{"compound": "Ni6 Rh2 Zn1", "space_group": "C2/m", "method": "r²SCAN", "formation energy [eV per atom]": -0.06}
{"compound": "Mg1 Pd3 Sb4 Sr2", "space_group": "P-4m2", "method": "r²SCAN", "formation energy [eV per atom]": -0.82}
{"compound": "C7HClKNO4", "space_group": "P21/c", "method": "r2SCAN+rVV10", "formation energy [eV per atom]": -0.57}
{"compound": "Al2 La1 Pd5", "space_group": "Immm", "method": "r²SCAN", "formation energy [eV per atom]": -0.80}
{"compound": "Sc4CuAg3", "space_group": "P4/mmm", "method": "r²SCAN", "formation energy [eV per atom]": -0.26}
{"compound": "La1 Nd2 Te6 Tl3", "space_group": "C2/m", "method": "r2SCAN+rVV10", "formation energy [eV per atom]": -1.28}
{"compound": "Ca1 In6 Pd3", "space_group": "P21/m", "method": "r²SCAN", "formation energy [eV per atom]": -0.51}
{"compound": "Ga1 Ni3 Zr2", "space_group": "P63/mmc", "method": "r²SCAN", "formation energy [eV per atom]": -0.52}
{"compound": "Co4 Ge2 Zn1", "space_group": "R-3m", "method": "r²SCAN", "formation energy [eV per atom]": 0.10}
{"compound": "Ba10YBi9O30", "space_group": "P-1", "method": "r²SCAN", "formation energy [eV per atom]": -2.13}
{"compound": "K1 Mn1 S3 V1", "space_group": "Cmcm", "method": "r²SCAN", "formation energy [eV per atom]": -1.25}
{"compound": "Cr3FeRh4", "space_group": "I4/mmm", "method": "r²SCAN", "formation energy [eV per atom]": -0.17}
{"compound": "Au2 Ba1 Ni3", "space_group": "P6/mmm", "method": "r²SCAN", "formation energy [eV per atom]": -0.12}
{"compound": "Zr2Ti4Ga3N3", "space_group": "C2/c", "method": "r²SCAN", "formation energy [eV per atom]": -1.33}
{"compound": "orthorhombic L-cysteine (C3H7NO2S)", "method": "r2SCAN+rVV10", "formation energy [eV per atom]": -0.46, "expt.": "formation enthalpy = -534.1 kJ/mol (quoted from NIST WebBook)"}
{"compound": "Ge1 Hf1 Rh2", "space_group": "Cmcm", "method": "r²SCAN", "formation energy [eV per atom]": -0.86}